{"formula": "KAlTi2O6", "sg": "Amm2", "xc": "LDA", "volume [A^3/atom]": 15.4}
{"formula": "theta-CuGa₂", "xc": "PBE", "volume [A^3/atom]": 16.0, "experimental value": "volume = 15.59 Å³/atom (diffraction)"}
{"formula": "YbMg₂Sb₂", "sg": "No. 164", "case": "(0001) in-plane biaxial strain of +1.5%", "xc": "PET-OMat-S (machine-learned potential)", "remark": "doubtful: it relaxed to a cell whose proportions differ from the given one's by over 8%; without LO-TO splitting", "highest optical phonon frequency at Γ [cm-1]": 212}
{"formula": "Pb₂SSe", "sg": "No. 38", "xc": "LDA", "mh* (harmonic average over directions) [m₀]": 0.233}
{"formula": "wurtzite CdS", "sg": "No. 186", "case": "(0001) in-plane biaxial strain of -2.4%", "xc": "PET-OMat-S (machine-learned potential)", "E_strained − E_unstrained [meV/atom]": 8.486, "⟨σ∥⟩ (tension positive) [GPa]": -2.166}
{"formula": "Fe₃Ni₄", "sg": "No. 12", "case": "(100) in-plane biaxial strain of -3%", "xc": "PBE", "net spin moment [μ_B/atom]": 1.47}
{"formula": "CrMnS₂", "sg": "No. 123", "xc": "PBE", "remark": "doubtful", "electronic DOS in a window of about ±0.2 eV centered on the Fermi energy [states/eV per atom]": 3.137, "avg. Fermi velocity vF [10⁵ m/s]": 1.207, "spin polarisation near the Fermi level [%]": -4.65, "max. atomic spin moment ms [μB]": 0.180}
{"formula": "SiCO4", "sg": "Cmmm", "case": "at 4 GPa", "xc": "rev-vdW-DF2", "volume [A^3/atom]": 7.3}
{"formula": "LiAgNiF₄", "sg": "No. 91", "xc": "PBE+U", "formation energy from the elements [eV atom⁻¹]": -2.23}
{"formula": "HfZrO4", "sg": "Cmmm", "xc": "PBEsol", "structural energy difference relative to the P4̄m2 form [meV/atom]": 30.18}
{"formula": "RuIrNi", "sg": "No. 156", "xc": "PBE", "remark": "doubtful", "max. atomic spin moment ms [μB]": 0.176}
{"formula": "Ge₃SiO₈", "sg": "No. 148", "case": "+1.6% [11̄00] uniaxial strain", "xc": "MACE-MPA-0 (machine-learned potential)", "volume [A^3/atom]": 8.7}